Calculated properties

Crystal, Symmetry, Case, experiment, Theory, Result
Ge3Si2C, Cm, -, -, r2SCAN meta-GGA, a-axis lattice constant 12.28 Å; unit-cell edge length b 3.628 Å; unit cell dimension c 5.228 Å; density 4.507 g/cm3; mean distance to the closest neighbouring atom 2.139 Å; interaxial angle β in the conventional cell 115.1 °
IrCo5Ag2, Amm2, -, -, DFT (PBEsol), a-axis lattice constant 4.197 Å; unit-cell edge length b 5.428 Å; unit cell dimension c 8.879 Å; density 11.54 g/cm3; mean distance to the closest neighbouring atom 2.466 Å; shortest Co–neighbor distance in the first coordination shell 2.380 Å
β-TeO2, Pbca, -, "a = 5.464, b = 5.607, c = 12.035 Å (diffraction, on the paper's own axes), density 5.91 g/cm³ (orthorhombic, 273 K)", HSE06+D3, a-axis lattice constant 5.458 Å; unit-cell edge length b 5.593 Å; unit cell dimension c 12.34 Å; density 5.629 g/cm3; mean distance to the closest neighbouring atom 1.893 Å; shortest Te–neighbor distance in the first coordination shell 1.889 Å
In8IrLa2, P4/mmm, -, "a = 4.706, c = 12.312 Å (293 K, diffraction)", r2SCAN meta-GGA, a-axis lattice constant 4.732 Å; unit cell dimension c 12.43 Å; density 8.287 g/cm3; mean distance to the closest neighbouring atom 3.080 Å
ordered SnSe0.6Te0.4, C2/m, at 1.5 GPa, -, r2SCAN meta-GGA, a-axis lattice constant 14.33 Å; unit-cell edge length b 4.320 Å; unit cell dimension c 10.50 Å; density 6.361 g/cm3; mean distance to the closest neighbouring atom 3.002 Å; mean distance d_avg of the 6 nearest atoms from the Sn site 3.052 Å
VCo, Pm-3m, -, -, DFT (PBEsol), a-axis lattice constant 2.857 Å; density 7.827 g/cm3; mean distance to the closest neighbouring atom 2.474 Å; shortest V–neighbor distance in the first coordination shell 2.474 Å; longest center-to-vertex distance in the V coordination polyhedron 2.474 Å
Bi2MnSr, I-4m2, at 3 GPa, -, DFT (PBEsol), a-axis lattice constant 4.443 Å; unit cell dimension c 21.43 Å; density 8.797 g/cm3; mean distance to the closest neighbouring atom 2.996 Å; shortest Mn–neighbor distance in the first coordination shell 2.749 Å; longest center-to-vertex distance in the Mn coordination polyhedron 2.749 Å
C3H12GaN, R3m, -, "a = 9.297, c = 6.665 Å (150 K, diffraction)", HSE06+D3, a-axis lattice constant 9.128 Å; unit cell dimension c 6.603 Å; density 1.379 g/cm3; mean distance to the closest neighbouring atom 1.225 Å
GaTi4C3 MAX phase, -, -2% biaxial strain in the (0001) plane, "unstrained GaTi4C3 (P63/mmc): a = 3.069, c = 23.44 Å (single crystal, single-crystal X-ray diffraction)", r2SCAN meta-GGA, a-axis lattice constant 3.022 Å; unit cell dimension c 23.42 Å; density 5.329 g/cm3; mean distance to the closest neighbouring atom 2.175 Å; shortest Ga–neighbor distance in the first coordination shell 2.814 Å; longest center-to-vertex distance in the Ga coordination polyhedron 3.022 Å
BiSnCaBaO6, F-43m, at 6 GPa, -, r2SCAN meta-GGA, a-axis lattice constant 8.323 Å; density 6.926 g/cm3; mean distance to the closest neighbouring atom 2.217 Å; shortest Ba–neighbor distance in the first coordination shell 2.943 Å; longest center-to-vertex distance in the Ba coordination polyhedron 2.943 Å; dilatation ΔV/V -3.847 %
InGa2B2Bi5, R3m, +2.4% biaxial strain in the (0001) plane, -, r2SCAN meta-GGA, a-axis lattice constant 4.383 Å; unit cell dimension c 53.48 Å; density 7.395 g/cm3; mean distance to the closest neighbouring atom 2.574 Å; shortest In–neighbor distance in the first coordination shell 2.858 Å; longest center-to-vertex distance in the In coordination polyhedron 2.913 Å
Sr6TeS4Se, C2/m, at 2 GPa, -, HSE06 hybrid DFT, a-axis lattice constant 7.495 Å; unit-cell edge length b 12.97 Å; unit cell dimension c 7.491 Å; density 4.171 g/cm3; mean distance to the closest neighbouring atom 2.977 Å; shortest S–neighbor distance in the first coordination shell 2.940 Å
C4Si, R3m, -1.2% uniaxial strain along [0001], -, r2SCAN meta-GGA, a-axis lattice constant 2.772 Å; unit cell dimension c 33.83 Å; density 3.368 g/cm3; mean distance to the closest neighbouring atom 1.600 Å; shortest Si–neighbor distance in the first coordination shell 1.757 Å; longest center-to-vertex distance in the Si coordination polyhedron 1.868 Å
V2Se, P4/nmm, -, -, r2SCAN+D3(BJ), a-axis lattice constant 3.131 Å; unit cell dimension c 9.486 Å; density 6.460 g/cm3; mean distance to the closest neighbouring atom 2.535 Å; shortest Se–neighbor distance in the first coordination shell 2.503 Å; longest center-to-vertex distance in the Se coordination polyhedron 2.619 Å
Ta2Bi2BaO9, I4/mmm, -, "a = 3.935, c = 25.568 Å (Aurivillius, tetragonal)", r2SCAN meta-GGA, a-axis lattice constant 3.941 Å; unit cell dimension c 24.80 Å; density 9.151 g/cm3; mean distance to the closest neighbouring atom 2.117 Å
AlZr3N, Cmcm, -1.5% uniaxial strain along [001], "AlZr3N (Cmcm): a = 3.369, b = 11.498, c = 8.982 Å (single crystal, single-crystal X-ray diffraction, on the paper's own axes)", r2SCAN meta-GGA, a-axis lattice constant 3.383 Å; unit-cell edge length b 11.61 Å; unit cell dimension c 8.853 Å; density 6.014 g/cm3; mean distance to the closest neighbouring atom 2.392 Å; shortest Zr–neighbor distance in the first coordination shell 2.271 Å
BiSbTe3, -, ultrathin sheet, -, DFT (PBEsol), a-axis lattice constant 4.279 Å; unit-cell edge length b 7.426 Å; mean distance to the closest neighbouring atom 3.006 Å; z_max − z_min of the atomic positions 7.435 Å; shortest Te–neighbor distance in the first coordination shell 2.927 Å; longest center-to-vertex distance in the Te coordination polyhedron 3.199 Å
C14H10N4O4, P-1, at 1.5 GPa, "C14H10N4O4 (P-1): a = 3.684, b = 7.582, c = 12.451 Å (single crystal, 298 K, single-crystal X-ray diffraction, on the paper's own axes)", HSE06+D3, a-axis lattice constant 3.559 Å; unit-cell edge length b 7.363 Å; unit cell dimension c 12.00 Å; density 1.624 g/cm3; mean distance to the closest neighbouring atom 1.138 Å; shortest N–neighbor distance in the first coordination shell 1.153 Å
RhPd3La4, P-1, -, -, r2SCAN meta-GGA, a-axis lattice constant 7.458 Å; unit-cell edge length b 7.473 Å; unit cell dimension c 7.955 Å; density 8.075 g/cm3; mean distance to the closest neighbouring atom 2.968 Å; shortest La–neighbor distance in the first coordination shell 2.934 Å
C5H5BrClN, Pca21, at 1 GPa, "C5H5BrClN (Pca21): a = 14.274, b = 4.44, c = 10.581 Å (297 K, X-ray diffraction, on the paper's own axes)", r2SCAN+D3(BJ), a-axis lattice constant 14.18 Å; unit-cell edge length b 4.122 Å; unit cell dimension c 10.34 Å; density 2.137 g/cm3; mean distance to the closest neighbouring atom 1.222 Å; shortest H–neighbor distance in the first coordination shell 1.069 Å
Mn5B2, C2/c, +3% uniaxial strain along [010], -, DFT (PBEsol), a-axis lattice constant 11.14 Å; unit-cell edge length b 4.503 Å; unit cell dimension c 5.169 Å; density 7.651 g/cm3; mean distance to the closest neighbouring atom 2.034 Å; shortest Mn–neighbor distance in the first coordination shell 2.011 Å
NiMnCo2Fe6, P4mm, P4mm order with 0% unlike pairs, -, DFT (PBEsol), a-axis lattice constant 2.794 Å; unit cell dimension c 14.02 Å; density 8.594 g/cm3; mean distance to the closest neighbouring atom 2.414 Å
SrTe3, P-42_1m, at 1 GPa, -, HSE06 hybrid DFT, a-axis lattice constant 7.796 Å; unit cell dimension c 4.232 Å; density 6.074 g/cm3; mean distance to the closest neighbouring atom 2.961 Å; shortest Sr–neighbor distance in the first coordination shell 3.497 Å; longest center-to-vertex distance in the Sr coordination polyhedron 4.232 Å
RuTiSi, Pnma, -2% uniaxial strain along [010], -, r2SCAN meta-GGA, a-axis lattice constant 6.112 Å; unit-cell edge length b 3.898 Å; unit cell dimension c 7.221 Å; density 6.834 g/cm3; mean distance to the closest neighbouring atom 2.477 Å; shortest Ru–neighbor distance in the first coordination shell 2.372 Å